Calculated properties

With revPBE+D3, we obtain for CuSCN [Pbca] a unit cell dimension a of 6.475 Å, a b lattice parameter of 10.975 Å and a cell parameter along the c axis of 7.036 Å. In the lab, it shows a = 6.662, b = 10.994, c = 7.224 Å (diffraction, on the paper's own axes).
Calculations on tetragonal Rb₂Cu₂TiS₄ [P4₂/mcm] with vdW-DF3-opt2 yield a unit cell dimension a of 5.562 Å and a cell parameter along the c axis of 13.093 Å. When it is measured, a = 5.605, c = 13.154 Å (153 K, X-ray diffraction).
With HSE, we obtain for double perovskite barium magnesium tungstate an enthalpy of formation of -2.8 eV atom⁻¹.
With revPBE, we obtain for inverse spinel iron(II,III) oxide a longitudinal sound velocity of 6.70 km/s, a shear wave velocity of 3.19 km/s and a T_Debye of 482 K. Experiment gives it a longitudinal speed of sound of 7.4 km/s (magnetite), a transverse speed of sound of 3407 m/s (magnetite, inverse spinel, single crystal, isotropic aggregate average from single-crystal constants, GHz ultrasonic interferometry) and a Debye temperature of 314 K (300 to 800 K, effective value for Fe on octahedral B site only, from recoil-free fraction, Mössbauer line areas).
Calculations on CsCl-type ammonium chloride [P-43m] with PBE+D3 yield a compression modulus of 27 GPa. Measurements on NH4Cl (solid, Pm-3m) find a bulk modulus of 17.8 GPa (293 K, cubic, from single-crystal elastic constants).
With r²SCAN0, we obtain for RbSb [P212121] a calculated Eg^dir of 1.89 eV. As measured, RbSb (P212121) has a band gap of 0.88 eV.
Calculations on orthorhombic cesium metavanadate [Pbcm] (structure relaxed at the r²SCAN level) with HSE (remark: it relaxed far from the starting structure) yield a calculated Eg^dir of 4.75 eV.
Calculations on cementite (iron carbide) [Pnma] with HSE06+D3 yield a spin contribution to the Fe magnetic moment of 2.84 μB.
Calculations on layered perovskite neodymium dititanate with r²SCANh yield a unit cell dimension a of 7.655 Å, a b lattice parameter of 5.477 Å, a cell parameter along the c axis of 13.075 Å and a β of 98.49 deg. Experiment gives it a = 7.67, b = 5.46, c = 12.99 Å (on the paper's own axes).
With r²SCAN, we obtain for ceria (CeO2) [Fm-3m] (remark: without LO-TO splitting) a maximum zone-center phonon frequency (no LO-TO splitting) of 435 cm⁻¹. Experimentally, it has a highest zone-centre phonon of 465 cm⁻¹ (fluorite).
With revTPSS, we obtain for covellite CuS [P63/mmc] an enthalpy of formation of -0.1 eV atom⁻¹. Experiment gives it a formation enthalpy of -50.6 kJ/mol (covellite, 298 K).
With r²SCAN+rVV10, we obtain for monoclinic Ba₂V₄Te₃O₁₈ [C2/c] a mean atomic volume of 15 A^3/atom. Experiment gives it a volume of 15.09 Å³/atom (293 K, diffraction).
With BEEF-vdW, we obtain for Lu2O3 [Ia-3] an enthalpy of formation of -3.6 eV atom⁻¹. When Lu2O3 (Ia-3) is measured, the formation enthalpy is -452.8 kcal/mol (298 K, combustion calorimetry).
With RPBE, we obtain for khatyrkite (copper dialuminide) an enthalpy of formation of -0.2 eV atom⁻¹. Experiment gives it a formation enthalpy of -9.75 kcal/mol (298 K).
With r²SCAN+D4, we obtain for monoclinic lanthanum calcium oxyborate [Cm] a C33 of 162 GPa, a C44 of 33.2 GPa and a C66 of 50.1 GPa.
Calculations on alpha-ZrCr₂ with r²SCAN yield a spin contribution to the Cr magnetic moment of 2.65 μB.
With revTPSS, we obtain for cubic sodium bromate [P2₁3] a mean atomic volume of 16 A^3/atom. Measurements on it find a volume of 15.09 Å³/atom (diffraction).
With PBE+D3, we obtain for Zr3Al [Pm-3m] a mean atomic volume of 20 A^3/atom. Measurements on Zr3Al (Pm-3m) find a volume of 21.18 Å³/atom (diffraction).
With r²SCAN, we obtain for half-Heusler YNiSb an enthalpy of formation of -1.0 eV atom⁻¹.
Calculations on β-dimolybdenum nitride with optB86b-vdW yield a shear modulus (isotropic average) of 98.7 GPa, an isotropic modulus of elasticity E of 268 GPa, a Poisson's ratio (polycrystalline average) of 0.357, a C11 of 571 GPa, a C12 of 150 GPa and a C13 of 243 GPa. When Mo2N (fcc, Fm-3m) is measured, the Young's modulus is 401 GPa (film, nanoindentation).
Calculations on trigonal lead germanate [P3] with r²SCANh yield a compression modulus of 37 GPa. Experiment gives Pb5Ge3O11 (P3) a bulk modulus of 39.44 GPa (trigonal, single crystal, 298 K, Hill average of single-crystal constants, adiabatic, resonance).
Calculations on stannite copper zinc germanium selenide with r²SCAN yield a mean atomic volume of 22 A^3/atom. Measurements on it find a volume of 21.73 Å³/atom (diffraction).
With BLYP, we obtain for chiolite Na₅Al₃F₁₄ an enthalpy of formation of -3.4 eV atom⁻¹. As measured, Na5Al3F14 (P4/mnc) has a formation enthalpy of -7580 kJ/mol (298 K, thermochemical tables).
With vdW-DF2, we obtain for orthorhombic CsSmCdSe₃ [Cmcm] a unit cell dimension a of 4.469 Å, a b lattice parameter of 16.338 Å and a cell parameter along the c axis of 11.639 Å. As measured, it has a = 4.3, b = 15.779, c = 11.201 Å (153 K, diffraction, on the paper's own axes).
With rev-vdW-DF2, we obtain for monoclinic mercurous sulfate [P2/c] a mean atomic volume of 17 A^3/atom. In experiments on it, the volume is 16.59 Å³/atom (295 K, diffraction).
Calculations on α-copper(I) azide with r²SCANh yield a calculated Eg^dir of 2.33 eV. As measured, it has a band gap of 4.17 eV.
Calculations on tetragonal zinc manganite [I4₁/amd] with HSE06+D3 (remark: in its own antiferromagnetic order) yield a total magnetic moment per atom of 0.0 μB per atom.
With PBE+D3, we obtain for C14 TiCr₂ a total magnetic moment per atom of 0.0 μB per atom.
Calculations on Laves phase RbBi₂ with RPBE yield a mean atomic volume of 40 A^3/atom.
Calculations on orthorhombic europium(III) fluoride with DFT-LDA yield a spin contribution to the Eu magnetic moment of 5.88 μB.
Calculations on cubic calcium fluoride [Fm-3m] with GGA-PBEsol yield a mean atomic volume of 13 A^3/atom. As measured, CaF2 (Fm-3m) has a volume of 13.58 Å³/atom (diffraction).
Calculations on orthorhombic BaFe₂Se₃ [Pnma] with GGA-PBEsol yield an enthalpy of formation of -0.9 eV atom⁻¹.